First-principles data

According to SevenNet-l3i5 (machine-learned potential), CaPbSeO6 (#149) has a volume of 13.9 Å³ per atom. According to BEEF-vdW, Bi4Se3Te3 (#160) (uniaxial [11-20] strain of +0.8%) has a volume of 34.4 Å³ per atom. At the HISS level, Pd7Cd (#225) shows a volume of 15.4 Å³ per atom. At the DFT (PBEsol) level, Cu2ZnSiS4 (#40) shows a volume of 17.6 Å³ per atom. When Cu2ZnSiS4 (Pmn21) is measured, the volume is 18.26 Å³/atom (296 K, diffraction). At the DFT (PBEsol) level, K2In2S3Te (#5) shows a volume of 31.2 Å³ per atom. According to DFT (PBEsol), Cd5S3SeTe (R3m) has a volume of 21.6 Å³ per atom. At the DFT (PBEsol) level, Ta4Pd3Au (Pm) (+0.5% biaxial strain in the (100) plane) shows a volume of 16.6 Å³ per atom. At the SevenNet-0 (machine-learned potential) level, Zr2PdSi2 (#12) shows a volume of 17.4 Å³ per atom. At the DFT (PBEsol) level, Zr5WZn2 (#139) (-2% biaxial strain parallel to (110)) shows a volume of 18.6 Å³ per atom. At the PET-OMat-S (machine-learned potential) level, Fe4IrPdSi2 (P-4m2) shows a volume of 12.5 Å³ per atom. At the MACE-MPA-0 (machine-learned potential) level, Y3NiCd2 (#164) shows a volume of 24.0 Å³ per atom. At the PET-OMat-S (machine-learned potential) level, Cs2VF2I4 (I4/mmm) shows a volume of 43.3 Å³ per atom. At the r2SCAN+D3(BJ) level, In4Ge4Te3S (#6) shows a volume of 29.8 Å³ per atom. According to r2SCAN meta-GGA, AlB2-type NbB2 (#191) has a volume of 9.2 Å³ per atom. At the rev-vdW-DF2 level, SnPt4S10 (C2/m) shows a volume of 19.6 Å³ per atom. At the r2SCAN meta-GGA level, MgLa2CoO6 (R-3) (+1.6% uniaxial strain along [0001]) shows a volume of 11.5 Å³ per atom.